- ZrTiSi4 (F222, No. 22): PET-OMat-S (machine-learned potential) atomic volume 15.5 Å³/atom
- TiNiSi-type MnCoSi: PBE lattice constant a 5.720 Å, cell parameter along the b axis 3.649 Å, unit-cell edge length c 6.853 Å [experiment: a = 5.835 Å (powder, Guinier X-ray diffraction, on the paper's own axes)]